| Compound | Space group | Case | expt. | Theory | Remark | Result |
|---|---|---|---|---|---|---|
| FePt4Ni3 | P4mm | neutral Fe antisite on the Pt site (Fe_Pt) (next to 4 Fe, 4 Ni and 4 Pt), 32-atom cell | - | TM | - | near-Fermi-level density of states (DOS, window half-width ≈ 0.4 eV) 1.043 states/eV per atom; degree of spin polarisation around E_F -44.47 %; net spin magnetisation per cell 28.87 μB; largest on-site spin moment 3.087 μB |
| Sc5CoNi4 | P4/mmm | (110)-oriented surface, 6.6 Å film | - | HSE06 | - | total magnetic moment per atom 0.04 μB/atom |
| NiC2O4 | P21/c | - | b = 5.168 Å (X-ray powder diffraction refinement, on the paper's own axes) | r2SCAN | not the ground state | cell parameter a 5.294 Å; lattice constant b 4.966 Å; lattice parameter c 5.995 Å |
| Co4Pd | P-3m1 | (10-11)-oriented surface, 8.8 Å film | - | LDA | - | total magnetic moment per atom 1.41 μB/atom |
| Ag2CdGeS4 | I-42m | neutral Ag vacancy, 32-atom cell | - | r2SCAN | - | average outward displacement of the defect's nearest neighbors -0.151 Å; greatest distance moved by any host atom 0.170 Å |
| SrPdZnGe2 | I-4m2 | (100)-oriented surface, 8.5 Å film | - | r2SCAN | - | avg. NN distance r_NN 2.639 Å; film thickness t from the outermost nuclear positions 6.898 Å; shortest nearest-neighbor distance 2.480 Å |
| CaMoO4 | I41/amd | (110)-oriented surface, 10.4 Å film | - | PBEsol | - | ionisation energy 7.68 eV |
| MoPd12 | Im-3 | (001)-oriented surface, 11.0 Å film | - | TM | - | E_vac − E_F 4.96 eV |
| Sn2Ge3C | Cm | - | - | r2SCAN | - | cell parameter a 6.911 Å; lattice constant b 11.90 Å; lattice parameter c 3.936 Å; volumetric mass density 5.834 g/cc; avg. NN distance r_NN 2.235 Å; mean separation ⟨d⟩ between carbon and its 4 closest neighbors 2.105 Å |
| rutile PbO2 | - | - | a = 4.958, c = 3.388 Å (diffraction), density 9.375 g/cm³ (β, single crystal) | r2SCAN | - | cell parameter a 4.993 Å; lattice parameter c 3.414 Å; volumetric mass density 9.335 g/cc; avg. NN distance r_NN 2.169 Å; shortest nearest-neighbor distance 2.169 Å |
| Ca2TaPt3Si4 | C222 | Au substituting for Pt (4-fold site), 1 in 9 | - | HSE06 | - | substitution energy 1.26 eV |
| TiSi | Cmmm | (100)-oriented surface, 5.4 Å film | - | HSE06 | doubtful: it includes the strain energy of another functional's geometry | surface formation energy 1.73 J/m2 |
| Sc2In2GaN5 | R3m | - | - | vdW-DF-C09 | - | heat of formation -1.09 eV/atom |
| MgYRh2Si2 | C2/m | - | - | PET-OMat-S (machine-learned potential) | - | volume per atom 17.0 Å³/atom |
| FeCu2Pt2Pd4 | Imm2 | - | - | OFR2 | - | total magnetic moment per atom 0.50 μB/atom |
| TiWCoPt | Pmmm | - | - | optB88-vdW | - | near-Fermi-level density of states (DOS, window half-width ≈ 0.4 eV) 0.891 states/eV per atom |